DFT results

crystal & space group & case & measured & functional & remark & maximum zone-center phonon frequency (no LO-TO splitting) [cm^-1] \\
\hline
HfAu2Sn & No. 225 & - & - & MACE-MPA-0 (machine-learned potential) & without LO-TO splitting & 108 \\
HfTaCu2 & No. 187 & - & - & PET-OMAD-S (machine-learned potential) & without LO-TO splitting & 205 \\
CsCl-type TiRu & - & +0.5% biaxial strain parallel to (001) & - & PBE & without LO-TO splitting & 214 \\
InBP2 & No. 160 & - & - & PET-OMAD-S (machine-learned potential) & without LO-TO splitting & 707 \\
TaN & No. 194 & - & - & PET-OMat-S (machine-learned potential) & without LO-TO splitting & 625 \\
orthorhombic FeSe2 & - & external pressure of 4 GPa & - & PBEsol & without LO-TO splitting & 342 \\
Mo3Ni & No. 221 & - & - & PBE & without LO-TO splitting & 255 \\
ScInAlN3 & No. 156 & - & - & LDA & without LO-TO splitting & 677 \\
CaBe2As2 & No. 164 & - & - & PBEsol & without LO-TO splitting & 470 \\
CuWAl6 & P4/mmm & - & - & EAM (force field) & without LO-TO splitting & 287 \\
wurtzite GaN & - & external pressure of 12 GPa & GaN (P63mc) at ambient pressure: highest zone-centre phonon 692 cm⁻¹ (300 K, inelastic x-ray scattering) & PBEsol & without LO-TO splitting & 729 \\
nickeline (NiAs) & - & - & - & PBEsol & without LO-TO splitting & 297 \\
TiGe3 & No. 139 & keeping the TiGa3 lattice & - & PBEsol & without LO-TO splitting & 240 \\
hexagonal NbB2 & - & external pressure of 8 GPa & - & PBEsol & without LO-TO splitting & 848 \\
rhombohedral Al4C3 & - & external pressure of 5 GPa & Al4C3 (R-3m) at ambient pressure: highest zone-centre phonon 864.4 cm⁻¹ (powder, Raman) & PET-OMAD-S (machine-learned potential) & without LO-TO splitting & 873 \\
sphalerite ZnSe & - & external pressure of 1 GPa & ZnSe (zinc blende, F-43m) at ambient pressure: highest zone-centre phonon 205 cm⁻¹ (powder, 300 K, Raman scattering) & PBEsol & without LO-TO splitting & 215 \\